Computed values

Q: What does MACE-MPA-0 (machine-learned potential) give for germanium(IV) oxide (GeO2) [P6_3/mmc]?
A: The volume is 21.4 Å³ per atom.
In the lab, GeO2 (P42/mnm) shows a volume of 9.21 Å³/atom (diffraction).

Task: estimate the EAM (force field) result for a (10-10)-oriented Al2Cu surface [P-3m1] (d_slab = 14.7 Å).
Answer: surface energy 1.30 J/m²